## InAl2P2Bi (Imm2)
PET-OMAD-S (machine-learned potential) results
shear modulus (Hill average): 24.49 GPa
Young's modulus (Hill average): 64.80 GPa
Poisson's ratio (Hill average): 0.323
longitudinal speed of sound in a polycrystal: 4.411 km/s
transverse speed of sound in a polycrystal: 2.255 km/s
elastic Debye temperature: 256.3 K

## niobium oxide (Nb2O5) (C2/m), under +1.5% shear between [001] and [010]
r2SCAN results
calculated smallest direct gap: 3.121 eV
experimental value: unstrained Nb2O5 (orthorhombic T-phase, Pbam): band gap 3.42 eV (powder, UV-vis spectroscopy)

## zirconium hafnium selenide (ZrHf2Se6) (P-31m)
rev-vdW-DF2 results
volume: 25 Å³/atom

## zirconium titanium tin selenide (Zr2TiSn2Se10) (P3m1)
PET-MAD-S 1.6+D3(BJ) (machine-learned potential) results
remark: without LO-TO splitting
highest zone-center phonon: 283 cm-1

## KIF6 (R-3m)
HSEsol results
onset of strong absorption (10 per μm): 5.001 eV
reflectance at 589 nm: 5.721 %
refractive index at 589 nm: 1.629
extinction coefficient at 589 nm: 0.000
refractive index at 193 nm: 0.643
extinction coefficient at 193 nm: 0.040

## CdPb4Se3Te2 (Cm)
r2SCAN results
bulk modulus: 49 GPa

## zirconium platinum nickel silicide (Zr3Pt2NiSi3) (P3m1)
r2SCAN results
electron effective mass: 1.18 m_e

## cadmium tin zinc selenide (Cd2Sn2ZnSe5) (R3m), at 1.5 gigapascals
PBEsol results
volume: 23 Å³/atom

## zinc-blende SiGe (F-43m), -1% uniaxial strain along [001]
GFN1-xTB (tight binding) results
calculated smallest direct gap: 1.837 eV

## InSbH6 (Fm-3m)
PBEsol results
volume: 15 Å³/atom

## rubidium iridium sulfide (RbIrS2) (P63/mmc)
SCAN results
formation energy: -0.8 eV/atom

## Ga7NP6 (I-4m2)
PET-MAD-S 1.6+D3(BJ) (machine-learned potential) results
elastic constant C44: 72.40 GPa
Poisson's ratio (Hill average): 0.247
Vickers hardness (empirical estimate): 8.515 GPa
longitudinal speed of sound in a polycrystal: 6.165 km/s
transverse speed of sound in a polycrystal: 3.573 km/s
elastic Debye temperature: 446.6 K

## Fe7Sn7F34 (C2/m), on the lattice of Fe7Pb7F34
PBEsol results
largest spin moment on one atom: 3.941 μB

## Gd2Mn2O7 (C2/m), -2.4% uniaxial strain along [100]
PBEsol+DMFT results
largest lasting moment of a d shell in the paramagnet: 2.813 μB
largest instantaneous moment of a d shell: 3.100 μB

## LaRuIrAsP (Imm2)
BLYP results
remark: doubtful: it includes the strain energy of another functional's geometry
energy relative to the C2221 order: -6.321 meV/atom

## K2Na2PoTe (P4/nmm)
HSE06 results
formation energy: -1.1 eV/atom